First-principles data

Within PBEsol, Bi3Se4Br (C2/m, #12) (uniaxial [010] strain of +1.6%, laterally clamped) is found to have a strain energy of 1.601 meV per atom and a uniaxial stress σ (positive in tension) of 1.163 GPa.

Within PBEsol, O3-NaCoO2 (R-3m, #166) (ε_[0001] = -4.5%, uniaxial) is found to have an a of 2.917 Å, a unit-cell parameter c of 14.69 Å, a mass density of 5.243 g cm⁻³, a mean nearest-neighbour distance of 2.010 Å, a shortest Na–neighbor distance in the first coordination shell of 2.267 Å and a first-shell Na bond distance (max.) of 2.267 Å. Experimentally, unstrained NaCoO2 (rhombohedral, ABCABC oxygen packing, R-3m) has a = 2.88, c = 15.58 Å (powder).

InGaAl2O6 (R3, #146) ((0001)-plane biaxial strain: -0.75%) was studied in PBEsol, where its strain energy equals 1.780 meV per atom and its average in-plane stress (σ_xx + σ_yy)/2 (tensile > 0) equals -3.564 GPa.

Within PBE, hexagonal close-packed Tc (ε_[1-100] = +2.4%, uniaxial) (remark: doubtful) is found to have a strain energy of 9.215 meV per atom.

Within PBE, a free-standing 2D crystal of PtSe2 is found to have an electron affinity χ of 4.35 eV.

HgZnS2 (P3m1, #156) was studied in PET-OMAD-S+D3(BJ) (machine-learned potential), where its bulk elastic modulus equals 70 GPa.

Within revPBE, WV3Se2Te6 (P3m1, #156) is found to have a computed band gap of 0.00 eV.

zinc-blende ScN (F-43m) (at 4.5 GPa) was studied in mBJ+SOC, where its computed band gap equals 3.62 eV. Experimentally, ScN (Fm-3m) at ambient pressure has a band gap of 0.9 eV.

LaPb2TaO6 (C2/m, #12) was studied in MACE-MPA-0 (machine-learned potential) (remark: without LO-TO splitting), where its highest-frequency Γ mode without LO–TO splitting equals 714 cm^-1.

Within PBEsol, Cu8SbAs3 (Amm2, #38) ((010) biaxial strain, ε_∥ = +1%, ε_⊥ = 0) is found to have an electronic density of states near the Fermi level (within about 0.4 eV) of 0.321 states/eV per atom.

Mn3SnC (Pm-3m, #221) ((001)-plane biaxial strain: +2%) was studied in LAK, where its magnetic moment per atom equals 1.80 Bohr magnetons per atom. As measured, unstrained Mn3SnC (cubic antiperovskite, Pm-3m) has a saturation moment per atom of 0.234 μB (powder, 5 K, SQUID magnetization).

Mn4GaAlB4 (C2/m) was studied in PBE, where its a equals 5.791 Å, its b lattice parameter equals 5.687 Å, its unit-cell parameter c equals 5.785 Å, its mass density equals 6.476 g cm⁻³, its mean nearest-neighbour distance equals 2.009 Å and its lattice angle β of the conventional cell equals 104.5 deg.

Within PBE, Ba2TiSnO6 (P4mm, #99) is found to have an a of 5.782 Å, a unit-cell parameter c of 4.215 Å, a mass density of 6.330 g cm⁻³, a mean nearest-neighbour distance of 2.158 Å, a shortest Ba–neighbor distance in the first coordination shell of 2.886 Å and a first-shell Ba bond distance (max.) of 2.989 Å.

Al2SbAs (R3m) (-1.6% biaxial strain in the (0001) plane) was studied in WC (remark: doubtful: it includes the strain energy of another functional's geometry), where its strain energy equals -2.296 meV per atom.

Within PBE, CuGaAsBr (I212121, #24) ([100]–[010] shear strain: +1.12%) (remark: doubtful) is found to have a shear stress σ_s of 0.373 GPa.

Within mBJ, Pb3ZrTi2O9 (Pm, #6) (remark: doubtful) is found to have a hole effective mass m_h* harmonically averaged over directions of 0.627 mₑ.

Within r2SCAN, AuCu3-type ScPd3 (using the LuPd3 cell parameters) is found to have an elastic stiffness constant C44 of 69.59 GPa, a Poisson's ratio (Hill) of 0.306, a speed of sound (longitudinal, polycrystalline) of 4.584 km s⁻¹, a polycrystalline shear wave velocity of 2.424 km s⁻¹ and a Debye temperature from elastic constants of 315.6 K.

Within r2SCAN+rVV10, TlTaSe4 (P-6m2, #187) (remark: doubtful: it includes the strain energy of another functional's geometry) is found to have a ΔE_f of -0.29 eV per atom.

CoNi3Al4 (Im-3m, #229) was studied in PBEsol, where its electronic density of states near the Fermi level (within about 0.2 eV) equals 0.563 states/eV per atom, its spin polarization near the Fermi level equals -18.48 % and its highest spin moment of any atom equals 0.584 μB.

Within PET-OMAD-S+D3(BJ) (machine-learned potential), zinc-blende GaP (F-43m) is found to have a V/N of 19.5 Å³/atom. Measurements on GaP (F-43m) find a volume of 20.24 Å³/atom (diffraction).

B2 WMo (Pm-3m) was studied in RPBE, where its V/N equals 16.2 Å³/atom.

MgSO (R3, #146) was studied in PBE, where its ΔE_f equals -1.39 eV per atom.

Within PBE, K4PbCTe (R3m) is found to have a V/N of 44.3 Å³/atom.

Within PBEsol, MgGeSSe (R3m, #160) is found to have a V/N of 19.9 Å³/atom.